DFT results

Ba3 O4 Zn1 (No. 65) was studied in HLE17, where its me* equals 0.46 mₑ.

In1 La1 S2 (No. 166) was studied in optB88-vdW (remark: without LO-TO splitting), where its ω_max(Γ) equals 236 cm⁻¹.

Within LDA, Sn3S4Se2 (Cm) is found to have a V/N of 22.8 Å³/atom.

Within GGA-PBEsol, Al5 As1 P4 (No. 82) is found to have an E_f of -0.55 eV atom⁻¹.

Within GGA-PBEsol, Ru3 Sc2 Si3 Ta1 (No. 38) is found to have an electronic DOS in a window of about ±0.2 eV centered on the Fermi energy of 0.419 states/eV per atom, a modulus of rigidity (Hill average) of 105.7 GPa, a polycrystalline Young's modulus (Hill) of 269.3 GPa, a Voigt-Reuss-Hill Poisson ratio ν_VRH of 0.274, a longitudinal wave velocity of the polycrystalline aggregate of 6.448 km s⁻¹ and an aggregate shear-wave velocity VS of 3.596 km s⁻¹.

Within PET-MAD-S 1.6 (machine-learned potential), LiInS2 (P3m1) (remark: without LO-TO splitting) is found to have an ω_max(Γ) of 399 cm⁻¹. Experimentally, LiInS2 (Pna21) has a highest zone-centre phonon of 400 cm⁻¹ (at room temperature, by infrared reflectivity, on a single crystal).

Within GGA-PBEsol, Nb6 Ti1 Zr2 (No. 69) (external pressure of 9 GPa) is found to have a V/N of 17.3 Å³/atom.

V1 W4 (No. 166) was studied in vdW-DF, where its electronic DOS in a window of about ±0.2 eV centered on the Fermi energy equals 0.436 states/eV per atom.